hybrid DFT (HSE06) gives Na₄GaCl₅ [C2/m] (biaxially strained by -2% in the (001) plane) a longest Cl–neighbour distance in the first coordination sphere of 2.977 Å and an ε⊥ (normal to the (001) plane) of 1.561 %.
r2SCAN-L gives PdAu3Sn6 [P3m1] a theoretical energy band gap of 0.00 eV.
AM05 gives Hf₅Mo₄ [P3̄m1] a volume of 18.2 Å3/atom.
hybrid DFT (HSE06) gives Zr4C2NO [P-1] (remark: doubtful: it includes the strain energy of another functional's geometry) a formation energy of -1.70 eV per atom.
SOGGA gives B19 TiPd a DOS near EF (about ±0.2 eV) of 1.176 states/eV per atom and a mean magnitude of the group velocity on the Fermi surface of 2.980 10⁵ m/s.
DFT (r2SCAN) predicts that Mn₂C [I4/mcm] (in the Mn₂B lattice) has a net magnetization of 1.31 μ_B/atom.
DFT (r2SCAN) predicts that K4RuO4 [C2/m] has a calculated density of 3.164 g/cc, an average nearest-neighbour interatomic distance of 2.239 Å, a cell parameter a of 9.123 Å, a unit-cell edge length b of 6.280 Å, a c of 6.111 Å and a ∠(a, c) of the conventional cell of 105.5 deg.
hybrid DFT (HSE06) gives C6H14F2N2O10Sn2 [P-1] a theoretical energy band gap of 4.05 eV.
r2SCAN+D3(BJ) predicts that C₁₀Br₂₂ [P1̄] (remark: doubtful: the cells may differ in a second way, such as a distortion that only some of them made, so their differences needn't come from the stated change) has a Hill-averaged shear modulus GH of 5.16 GPa and a VRH Young's modulus of 13.38 GPa.
TPSS gives W₂FeB₂ [P4/mbm] (uniaxial [001] strain of +1%) a net magnetization of 0.36 μ_B/atom.
DD-PBE0 gives NaAlSe₂ [I4̄2d] (uniaxial [110] strain of +1.6%) a theoretical energy band gap of 4.22 eV.
MACE-MPA-0 (machine-learned potential) gives Y₃TaS₇ [Cmcm] (remark: without LO-TO splitting) an ω_max(Γ) of 422 cm⁻¹.
CHGNet 0.3.0 (machine-learned potential) gives CrPd6In [P4/mmm] (+1.5% uniaxial strain along [100], other dimensions held) an energy relative to the unstrained structure of 1.592 meV atom⁻¹ and a uniaxial tensile stress (negative in compression) of 2.092 GPa.
hybrid DFT (HSE06) gives InAl₃As₄ [Pmm2] a cell parameter a of 4.082 Å, a unit-cell edge length b of 8.174 Å, a c of 5.778 Å, a calculated density of 4.267 g/cc and an average nearest-neighbour interatomic distance of 2.476 Å.
As measured, unstrained Cs2PtI6 (Fm-3m) has a band gap of 1.3 eV (powder, experimental gap). DFT-PBEsol predicts that Cs2PtI6 [Fm-3m] (+1.5% biaxial strain in the (111) plane) has a theoretical energy band gap of 0.41 eV.
HSE06+D3 predicts that SiH₃F [P2₁/c] (+0.75% [001]/[010] shear strain) (remark: doubtful) has a mh* (harmonic average over directions) of 2.404 m₀.
hybrid DFT (HSE06) predicts that Ni₂CoSi [F4̄3m] has a DOS near EF (about ±0.2 eV) of 0.437 states/eV per atom, a mean magnitude of the group velocity on the Fermi surface of 3.985 10⁵ m/s, a Hill-averaged shear modulus GH of 59.07 GPa, a VRH Young's modulus of 164.1 GPa, an elastic stiffness constant C11 of 273.7 GPa and an elastic stiffness constant C12 of 233.4 GPa.
DFT (r2SCAN) gives Mg5Pt3 [Cmmm] a calculated density of 8.930 g/cc, an average nearest-neighbour interatomic distance of 2.735 Å, a unit-cell edge length b of 8.681 Å, a c of 4.312 Å and a mean radius of the first coordination shell around the platinum site of 2.792 Å.
vdW-DF-C09 gives Mo₄Rh₈Co₃Ni [Cm] a DOS near EF (about ±0.4 eV) of 0.882 states/eV per atom.
In the lab, AgGaSe2 (I-42d) shows a band gap of 1.83 eV. vdW-DF-cx predicts that AgGaSe₂ [P4̄m2] has a theoretical energy band gap of 0.00 eV.
PET-OMAD-S+D3(BJ) (machine-learned potential) predicts that InGeS₃ [P3̄1m] has a lowest q = 0 optical phonon frequency ν_opt (minus sign if imaginary) of 50.28 cm⁻¹.
DFT (r2SCAN) predicts that Pd₆Au₅Ag [P2/m] has a lowest q = 0 optical phonon frequency ν_opt (minus sign if imaginary) of 62.11 cm⁻¹.
PET-OMat-S+D3(BJ) (machine-learned potential) predicts that SnBiSe3 [R-3] (-0.8% biaxial strain in the (0001) plane) has an energy relative to the unstrained structure of 0.914 meV atom⁻¹ and an avg. in-plane stress (+ = tension) of -0.625 GPa.
MACE-MPA-0 (machine-learned potential) gives TiP [Fm3̄m] a Hill-averaged shear modulus GH of 89.43 GPa, a VRH Young's modulus of 212.5 GPa, an elastic stiffness constant C11 of 308.1 GPa, an elastic stiffness constant C12 of 16.22 GPa, an elastic stiffness constant C44 of 63.71 GPa and a Poisson's ratio from the Hill-averaged bulk and shear moduli of 0.188.
As measured, CaO (Fm-3m) has a smallest direct gap of 6.88 eV (NaCl type, single crystal, 2 K, direct gap at X point). MS2 gives rock salt CaO [Fm3̄m] a theoretical smallest direct gap of 4.429 eV.
PET-OMAD-S (machine-learned potential) predicts that CaSe₂ [C2/c] has a Hill-averaged shear modulus GH of 15.56 GPa, a VRH Young's modulus of 41.84 GPa, a Poisson's ratio from the Hill-averaged bulk and shear moduli of 0.345, a vL (polycrystal) of 3.844 km s⁻¹, a polycrystalline transverse sound velocity of 1.872 km s⁻¹ and a θD from elastic constants of 215.0 K.
rVV10 predicts that AuF₂ [Cmce] has a Hill-averaged shear modulus GH of 10.78 GPa, a VRH Young's modulus of 29.89 GPa and a Poisson's ratio from the Hill-averaged bulk and shear moduli of 0.386.
PET-OMAD-S (machine-learned potential) predicts that BaTeBr [Immm] has a volume of 36.8 Å3/atom.
DFT-PBEsol predicts that Pb₂CdSn₃S₆ [C2/m] (under uniaxial strain of -3% in the [100] direction, other dimensions fixed) has an average nearest-neighbour interatomic distance of 2.694 Å, a shortest bond length from S to its first coordination sphere of 2.573 Å and a longest S–neighbour distance in the first coordination sphere of 3.040 Å.
DFT (LDA) gives CoCu₅ [C2/m] (in the CoNi₅ lattice) a net magnetization of 0.14 μ_B/atom.
hybrid DFT (HSE06) gives MoZrSeTe₃ [P3m1] (+0.75% [112̄0]/[0001] shear strain) a DOS near EF (about ±0.4 eV) of 0.175 states/eV per atom.
DFT (r2SCAN) gives Ti₃Si [Fm3̄m] a net magnetization of 0.46 μ_B/atom.